Computed values

formula, space group, system, functional, remark, result, measured
KCN6O2, "P-1, #2", -, HSE06 hybrid DFT, -, V/N 14 Å³ per atom, -
InSbSeTe2, -, "neutral Te vacancy (next to 3 In) in a sheet, 35-atom cell", HSE06 hybrid DFT, doubtful, conduction band minimum below the vacuum level 4.3 eV, -
TiCo2Ni3Al4, "P4mm, #99", -, r2SCAN meta-GGA, -, enthalpy of formation -0.6 eV per atom, -
Sc5Ru4Rh, "P4/mmm, #123", -, DFT (PBEsol), -, D(E) averaged from about 0.2 eV below to about 0.2 eV above E_F 0.788 states/eV per atom; shear modulus (VRH average) 60.24 GPa; Hill-averaged Young's modulus 160.1 GPa; elastic constant C11 263.9 GPa; elastic constant C12 105.6 GPa; elastic constant C13 98.78 GPa, -
A15 V3Sn, "Pm-3n, #223", "Mo at the Sn position, 1 of 8 replaced", DFT (PBEsol), -, D(E) averaged from about 0.4 eV below to about 0.4 eV above E_F 1.235 states/eV per atom, -
HoOH, F-43m, -, PBEsol+U, -, max. atomic spin moment m_s 3.936 μB, -
Nb (niobium metal), "Fd-3m, #227", "(111) face, 6.6 Å thin film", r2SCAN+SOC, -, E_vac − E_F 4.4 eV, "Nb (bcc, Im-3m): work function 4.36 eV (single crystal, (111) face)"
ScAs (scandium monoarsenide), "P63/mmc, #194", -, DFT (PBEsol), -, D(E) averaged from about 0.4 eV below to about 0.4 eV above E_F 0.190 states/eV per atom, -
rhombohedral barium bismuth oxide, -, -, HSE06 hybrid DFT, -, V/N 16 Å³ per atom, volume 16.58 Å³/atom (diffraction)
CsSrN9, "C2/c, #15", "neutral N-site vacancy (site 3 of 5), 44-site supercell", HSEsol, -, calculated widest DOS gap near the Fermi level E_F 3.151 eV; calculated ε(lowest unoccupied) − ε(highest occupied) 1.880 eV; net μ_spin per cell 1 μB; max. atomic spin moment m_s 0.171 μB, -
La3PtTe2, -, "(100) thin film, film thickness ~9 Å, plane indexed on the ordered lattice", r2SCAN meta-GGA, -, D(E) averaged from about 0.2 eV below to about 0.2 eV above E_F 0.829 states/eV per atom, -
Ba2PbF6, "Immm, #71", "(001) face, 12.8 Å thin film", PBEsol+D3(BJ), doubtful: it includes the strain energy of another functional's geometry, surface energy γ 0.6 J m-2, -
CaYAl2Si2, "C2/m, #12", -, HSE06 hybrid DFT, -, D(E) averaged from about 0.4 eV below to about 0.4 eV above E_F 0.319 states/eV per atom, -
ZrV2B2, "I4/mmm, #139", "(100) face, 5.1 Å thin film", r2SCAN meta-GGA, doubtful: it includes the strain energy of another functional's geometry, surface energy γ 3.2 J m-2, -
W2Ru4IrPt, "Amm2, #38", -, r2SCAN meta-GGA, -, polycrystalline shear wave velocity 3.461 km s⁻¹; Debye temperature (elastic) 472.1 K, -
Pb7GaSn, "P312, #149", -, LAK, -, D(E) averaged from about 0.4 eV below to about 0.4 eV above E_F 0.475 states/eV per atom, -
ordered K0.8Na0.2At, "R-3m, #166", -, DFT (PBEsol), -, lowest zone-center optical phonon frequency (negative if imaginary) 21.77 cm-1, -
Fe2SnBiO6, R3, "Ru substituting for Fe (3-fold site), 1 in 8", r2SCAN meta-GGA, not the ground state, D(E) averaged from about 0.4 eV below to about 0.4 eV above E_F 0.304 states/eV per atom; spin polarization around the Fermi energy -92.58 %; net μ_spin per cell 32 μB; max. atomic spin moment m_s 3.896 μB, -
RhPCl2, -, "Te at the P position in a sheet, 1 of 9 replaced", DFT-LDA, "doubtful: the moment doesn't fit the electron count, so bands are partly filled on this k-mesh", net μ_spin per cell 0.501 μB; max. atomic spin moment m_s 0.068 μB, -
CrRu3, "Pmmn, #59", -, HSE06 hybrid DFT, -, calculated band gap E_g 0.0 eV, -
ZnAlAsS, "Cm, #8", -, DFT (PBEsol), -, shear modulus (VRH average) 36.65 GPa; Hill-averaged Young's modulus 94.07 GPa; Hill-averaged Poisson ratio 0.283; polycrystalline P-wave velocity 5.560 km s⁻¹; polycrystalline shear wave velocity 3.058 km s⁻¹; Debye temperature (elastic) 367.1 K, -
Mo2V2S7Se, P1, -, GAM, -, D(E) averaged from about 0.4 eV below to about 0.4 eV above E_F 0.572 states/eV per atom, -
Zr2O, -, "(010) thin film, about 8 Å thick, with titanium in place of the outermost zirconium", PBEsol+SOC, -, D(E) averaged from about 0.2 eV below to about 0.2 eV above E_F 0.740 states/eV per atom; max. atomic spin moment m_s 0.966 μB; highest atom-resolved orbital moment m_L in absolute value 0.022 μB, -
IrAu2Zn5, "Fmmm, #69", -, DFT (PBEsol), -, unit-cell parameter a 5.624 angstrom; cell length b 5.635 angstrom; c 14.58 angstrom; theoretical density 13.12 g/cm³; average nearest-neighbour interatomic distance 2.661 angstrom; average bond length from Ir to its 12 closest atoms 2.698 angstrom, -
Ta2Ru, P-3m1, "Au substituting for Ru, 1 in 12", r2SCAN meta-GGA, -, substitution energy 1.9 eV, -
Ga2BN3, "Imm2, #44", "neutral Ga antisite on the N site (next to 1 B), 30-site supercell", r2SCAN meta-GGA, doubtful: the result may have an error that comes from the set-up or the analysis, average outward displacement of the defect's nearest neighbors 0.294 angstrom, -
Rb2NiF4, "I4/mmm, #139", "Fe at the Ni position, 1 of 4 replaced", r2SCAN meta-GGA, -, net μ_spin per cell 2 μB; max. atomic spin moment m_s 3.502 μB, -
ordered Hf0.5Ti0.5VSe4, -, "neutral Hf antisite on the vanadium site in a sheet, 36-site supercell", BEEF-vdW, doubtful, E_vac − E_F 5.5 eV, -
In6NP5, "Pmm2, #25", "neutral N self-interstitial, 24-site supercell", r2SCAN+D3(BJ), -, net μ_spin per cell 1 μB; max. atomic spin moment m_s 0.233 μB, -
Hf3TaNi2, "Fmm2, #42", "(110) face, 6.6 Å thin film", DFT (PBEsol), -, surface energy γ 2.4 J m-2, -
CaZn3Al, "I4mm, #107", "(100) face, 4.2 Å thin film", r2SCAN meta-GGA, -, average nearest-neighbour interatomic distance 2.596 angstrom; separation of the film's two opposite outermost atomic planes 2.626 angstrom; shortest nearest-neighbor distance 2.491 angstrom, -
La2FeSnO6, R-3, "(11-20) surface, 11.6 Å film", r2SCAN meta-GGA, not the ground state, net magnetic moment μ 0.5 μ_B/atom, -